Task: estimate the B3PW91 result for BiNbO4 in P-1.
Answer: calculated largest spacing between adjacent energy levels near the Fermi level 4.303 eV and calculated E_LUMO − E_HOMO 4.303 eV
Measurements on it find a band gap of 3.36 eV (powder, diffuse reflectance).

Task: estimate the hybrid DFT (HSE06) result for a Vac_Si[0] center (site 2 of 2) in SnGeSi2O8 in P2 (simulation box of 24 atoms).
Answer: calculated largest spacing between adjacent energy levels near the Fermi level 2.385 eV, calculated E_LUMO − E_HOMO 2.026 eV, net magnetic moment of the simulation cell (spin only) 4 μB and maximum atom-resolved spin moment 0.734 μB

Task: estimate the r²SCAN+D3(BJ)-ATM result for Bi substituting for Mg in Li2MgBr4 in Cmmm (1 in 8).
Answer: calculated largest spacing between adjacent energy levels near the Fermi level 3.074 eV and calculated E_LUMO − E_HOMO 0.791 eV

Task: estimate the HISS result for an Au_Pd center in palladium(IV) fluoride (PdF4) in I4_1md (1 of 8 replaced).
Answer: calculated largest spacing between adjacent energy levels near the Fermi level 3.149 eV, calculated E_LUMO − E_HOMO 3.149 eV, net magnetic moment of the simulation cell (spin only) 1 μB and maximum atom-resolved spin moment 0.475 μB

Q: What does hybrid DFT (HSE06) give for Sc substituting for Hf in Hf2Ni2AlSb in Fdd2 (1 in 8) (remark: doubtful: the k-mesh, or the interpolation on it, may be too coarse)?
A: The calculated largest spacing between adjacent energy levels near the Fermi level is 0.521 eV.

Task: estimate the PBE0 result for Si2CN4 in Pc.
Answer: calculated largest spacing between adjacent energy levels near the Fermi level 6.535 eV and calculated E_LUMO − E_HOMO 6.535 eV

Task: estimate the DFT (LDA) result for a Zr_Y center in YInGeS4 in P2_1 (1 of 4 replaced) (remark: doubtful: the moment doesn't fit the electron count, so bands are partly filled on this k-mesh).
Answer: calculated largest spacing between adjacent energy levels near the Fermi level 1.272 eV and calculated E_LUMO − E_HOMO 0.000 eV

Q: What does DD-RSH-CAM give for a Sr_Ca center in orthorhombic calcium titanium trioxide in Pnma (1 of 8 replaced)?
A: The calculated largest spacing between adjacent energy levels near the Fermi level is 5.002 eV and the calculated E_LUMO − E_HOMO is 5.002 eV.
In experiments on undoped CaTiO3 (Pnma), the band gap is 3.6 eV (approximate).